Calculated properties

crystal & symmetry & case & method & remark & result & measured \\
\hline
MgZn$_2$Se$_3$ & P3m1 & - & MACE-MPA-0 (machine-learned potential) & - & energy of formation -0.90 eV/atom & - \\
Lu2AlN3 & P-3m1 & at 3 GPa & GGA-PBE & - & volume 11.7 Å³/atom & - \\
NbAl$_5$ & P6$_3$22 & - & PET-MAD-S 1.6 (machine-learned potential) & - & lowest optical phonon at the zone centre (negative if imaginary) 123.6 cm⁻¹ & - \\
InGaBi2 & R3m & - & MACE-MPA-0 (machine-learned potential) & - & volume 35.8 Å³/atom & - \\
Cu4SiP10 & R3m & - & MACE-MPA-0 (machine-learned potential) & - & energy of formation -0.10 eV/atom & - \\
CsMnFeF$_6$ & Imma & - & PBE+U & - & net moment 0.00 μB/atom & - \\
Sr$_2$CuCl$_4$I$_2$ & I4/mmm & - & LDA & doubtful: it relaxed to a cell whose proportions differ from the given one's by over 8% & volume 29.7 Å³/atom & - \\
Pd$_4$Ni$_3$Cu$_6$Ga & R3 & - & GGA-PBE & - & largest spin moment on one atom 0.000 μB & - \\
HgZnS$_2$ & Cm & (001)-plane biaxial strain: +1.6%, cell clamped out of plane & HSE06@PBE & - & calculated band gap 1.38 eV & - \\
Pb$_2$ZrSnO$_6$ & P4/mmm & P = 16 GPa & LDA & - & volume 12.6 Å³/atom & - \\
Ba$_2$SnPbO$_6$ & P4/mmm & - & vdW-DF-C09 & - & calculated band gap 0.00 eV & - \\
sulvanite copper niobium sulfide & - & - & AM05+U & - & volume 20.4 Å³/atom & volume 20.80 Å³/atom (294 K, diffraction) \\